Within PBE, O3TiV (R-3) is found to have a lattice constant a of 5.053 Å, a lattice constant c of 14.06 Å, a density of 4.705 g/cm³, a mean distance to the nearest neighbour of 1.962 Å, a shortest distance from V to its first shell of neighbours of 2.062 Å and a longest distance from V to its first shell of neighbours of 2.064 Å.
L12 Cu3Pd (Pm-3m) (+1% biaxial strain in the (111) plane) was studied in r2SCAN, where its calculated band gap equals 0.0 eV. In the lab, unstrained Cu3Pd (Fm-3m) shows a band gap of 0 eV (a metal, no gap).
Cr2MoN4W (Pmm2) (+0.75% biaxial strain in the (001) plane) was studied in PBEsol, where its lattice constant a equals 2.818 Å, its lattice constant b equals 5.462 Å, its lattice constant c equals 4.761 Å, its density equals 9.966 g/cm³, its mean distance to the nearest neighbour equals 2.068 Å and its shortest distance from N to its first shell of neighbours equals 2.052 Å.
Co3NiSi8 (Cmmm) (at 8 GPa) was studied in rSCAN, where its calculated band gap equals 0.0 eV.
B3Ca4GdO10 (Cm) was studied in PBE+U, where its largest spin moment on one atom equals 6.840 μB.
In4Ga2P3As3 (Cm) was studied in PET-OMat-S (machine-learned potential), where its elastic Debye temperature equals 283.0 K.
Cd2SSe (P4/nmm) was studied in r²SCAN+rVV10, where its volume equals 21 Å³ per atom.
Within revPBE, BInP2 (P3m1) (+2% uniaxial strain along [0001]) is found to have a calculated band gap of 0.0 eV.
MoPtS4 (P-3m1) (+2% uniaxial strain along [0001], other dimensions held) was studied in GFN1-xTB (tight binding), where its density of states within about 0.4 eV of the Fermi level equals 0.380 states/eV per atom.
Fe3Mn (P-6m2) was studied in WC, where its calculated band gap equals 0.0 eV.
Within PBE, CdGeTe4Tl2 (I-42m) (+2% uniaxial strain along [001]) (remark: without LO-TO splitting) is found to have a highest zone-center phonon frequency of 205 cm⁻¹.
Within PBE, LuGa2AlO6 (R3) (on the lattice of ScGa2AlO6) is found to have a hole mass (harmonic mean over directions) of 2.014 m_e.
Within PET-OMat-S (machine-learned potential), CoFe2MnNi8 (Pmm2) is found to have a formation energy of -0.1 eV per atom.
w-boron nitride (P63mc) (-1.5% biaxial strain in the (0001) plane) was studied in PET-OMat-S (machine-learned potential), where its energy relative to the unstrained cell equals 9.573 meV/atom and its mean in-plane stress, positive in tension equals -17.36 GPa.
Within PBE, TiRuIr2O8 (Pmmm) (-1% biaxial strain in the (001) plane) is found to have a lattice constant a of 3.087 Å, a lattice constant b of 6.383 Å, a lattice constant c of 6.483 Å, a density of 8.598 g/cm³, a mean distance to the nearest neighbour of 1.966 Å and a shortest distance from Ru to its first shell of neighbours of 1.936 Å.
MnFePtCo5 (Pmmm) (-1% uniaxial strain along [010]) was studied in PBEsol, where its density of states within about 0.2 eV of the Fermi level equals 1.251 states/eV per atom, its spin polarisation near the Fermi level equals -38.00 % and its largest spin moment on one atom equals 2.936 μB.
InLa2O6Sc (P21/c) (+2.4% biaxial strain in the (001) plane) was studied in HSEsol, where its calculated smallest direct gap equals 5.785 eV.
Within r2SCAN, C5GeSi4 (I-4m2) is found to have a volume of 11 Å³ per atom.
Within PET-OMAD-S (machine-learned potential), As3Ga4Sb (Cm) is found to have a formation energy of -0.2 eV per atom.
Within LAK, AgCdO4V (Pnma) (-1.2% uniaxial strain along [001]) is found to have a mean electron effective mass of 0.94 electron masses.
GeSi2Sn (P3m1) (+3% biaxial strain in the (0001) plane, other dimensions held) was studied in r2SCAN, where its energy relative to the unstrained cell equals 22.37 meV/atom and its mean in-plane stress, positive in tension equals 4.683 GPa.
FeNiO2 (Fd-3m) was studied in PBEsol (remark: not the ground state; doubtful: it includes the strain energy of another functional's geometry), where its energy relative to the R-3m order equals 6.364 meV/atom.
Within WC, CaF2-type cobalt disilicide (at 4 GPa) is found to have a density of states within about 0.2 eV of the Fermi level of 0.329 states/eV per atom and a mean Fermi velocity of 7.734 10⁵ m/s.
Within PBE, CsCl-type nickel monoaluminide (remark: without LO-TO splitting) is found to have a highest zone-center phonon frequency of 291 cm⁻¹.
Al2As4InSc (P3m1) (-1.5% biaxial strain in the (0001) plane) was studied in LDA, where its volume equals 24 Å³ per atom.
AlSb (aluminum antimonide) was studied in MS2, where its volume equals 29 Å³ per atom. When it is measured, the volume is 28.86 Å³/atom (diffraction).
Within HSE06, LuO7ScTi2 (C2/m) is found to have a calculated band gap of 5.4 eV.
Cd3SeTe2 (Imm2) (+1.5% biaxial strain in the (001) plane) was studied in PBEsol, where its mean electron effective mass equals 0.05 electron masses.
TiSiN2O (Cm) was studied in PBE, where its formation energy equals -1.7 eV per atom.
Within r2SCAN, Pb3CdS4 (R-3m) (remark: doubtful: it includes the strain energy of another functional's geometry) is found to have a formation energy of -0.7 eV per atom.
AgCo2Cu (Cm) was studied in PBEsol, where its lattice constant a equals 8.414 Å, its lattice constant b equals 2.585 Å, its lattice constant c equals 4.620 Å, its density equals 9.707 g/cm³, its mean distance to the nearest neighbour equals 2.469 Å and its β of the conventional cell equals 99.92 °.
SiSn (R3m) was studied in GFN1-xTB (tight binding), where its volume equals 27 Å³ per atom.